Li2Ti4O9 (C2/m, #12)
functional: DFT-HSE06
remark: without LO-TO splitting
highest zone-center phonon frequency: 962 cm⁻¹

CsLuCdTe3 (Cmcm)
functional: DFT-HSE06
remark: without LO-TO splitting
highest zone-center phonon frequency: 169 cm⁻¹

alpha-gallium arsenate
functional: r²SCANh
remark: without LO-TO splitting
highest zone-center phonon frequency: 983 cm⁻¹

zircon-type ScVO4 (I41/amd)
functional: r²SCANh
remark: without LO-TO splitting
highest zone-center phonon frequency: 959 cm⁻¹
observed: highest zone-centre phonon = 914.2 cm⁻¹ (powder, Raman)

Sc3GaO6 (R-3, #148)
functional: DFT-r2SCAN
remark: without LO-TO splitting
highest zone-center phonon frequency: 693 cm⁻¹

BaSr3Ti4O12 (P4/mmm, #123)
functional: DFT-HSE06
remark: without LO-TO splitting
highest zone-center phonon frequency: 786 cm⁻¹

Na7SbO6 (R3, #146)
functional: r²SCANh
remark: without LO-TO splitting
highest zone-center phonon frequency: 615 cm⁻¹

Y4O4S3 (Cm)
functional: DFT-HSE06
remark: without LO-TO splitting
highest zone-center phonon frequency: 604 cm⁻¹

AlGeSe3 (P-31m, #162)
functional: r²SCAN+D4
remark: without LO-TO splitting
highest zone-center phonon frequency: 342 cm⁻¹

BaAg(SO4)2 (C2/m, #12)
functional: DFT-r2SCAN
remark: without LO-TO splitting
highest zone-center phonon frequency: 1222 cm⁻¹

Cs2Ba(TeO3)2 (R-3m, #166)
functional: DFT-r2SCAN
remark: without LO-TO splitting
highest zone-center phonon frequency: 759 cm⁻¹

Fe3Al2Si3O12 (Ia-3d, #230)
functional: r²SCAN+U
remark: without LO-TO splitting
highest zone-center phonon frequency: 1040 cm⁻¹